Computed values

HSEsol gives cubic Ir7V [Fm-3m] a volume of 13.6 Å³ per atom.
r2SCAN meta-GGA gives Sc2S3 [C2/m] (-0.75% uniaxial strain along [010]) (remark: without LO-TO splitting) a top optical phonon of 377 cm⁻¹.
GGA-PBEsol gives tetragonal ZnY2Mg [P4/mmm] a resistivity at 300 K of 85.5 μΩ cm.
r2SCAN meta-GGA predicts that tetragonal magnesium selenide (MgSe) [P4_2/mnm] (+1.6% (100) biaxial strain, out-of-plane dimension fixed) (remark: without LO-TO splitting) has a top optical phonon of 304 cm⁻¹.
r2SCAN meta-GGA gives tetragonal Al4PtIr3 [P4/mmm] a calculated band gap of 0.00 eV.
GGA-PBEsol gives monoclinic Al2Cu2S3Te [C2] (+2.25% (100) biaxial strain) (remark: doubtful) a static permittivity of 10.1.
DFT-LDA gives orthorhombic HgMgTe2 [Pmn2_1] a mean electron mass of 0.05 electron masses.
PET-OMAD-S (machine-learned potential) gives cubic ZrYF6 [Fm-3m] (+1.5% strain applied along the [110] axis) (remark: without LO-TO splitting) a top optical phonon of 572 cm⁻¹.
SCAN gives cubic AlCoIrTi [F-43m] a net moment of 0.25 μB per atom.
MACE-MPA-0 (machine-learned potential) predicts that orthorhombic RhLa2C [Immm] has an energy of formation of -0.34 eV per atom.
HSE06 hybrid DFT predicts that MgHfNiZn [F-43m] (remark: without LO-TO splitting) has a top optical phonon of 278 cm⁻¹.
r2SCAN meta-GGA predicts that trigonal Zn3SnSSe3 [P3m1] has a hole mass (harmonic mean over directions) of 0.439 m_e.
MACE-MPA-0 (machine-learned potential) predicts that orthorhombic PbTi2 [Cmcm] (remark: without LO-TO splitting) has a top optical phonon of 197 cm⁻¹.
GGA-PBEsol predicts that tetragonal InPt2Mg [P4/mmm] (remark: without LO-TO splitting) has a top optical phonon of 284 cm⁻¹.
Measurements on unstrained ZrGeO4 (I41/a) find a volume of 10.41 Å³/atom (diffraction). TPSS gives orthorhombic zirconium orthogermanate (ZrGeO4) [Cmmm] (-1.5% (010) biaxial strain) a volume of 11.1 Å³ per atom.
B3LYP+SOC predicts that tetragonal Zn2PbBeS4 [I-42m] has a lowest optical phonon at the zone centre (negative if imaginary) of 70.52 cm⁻¹.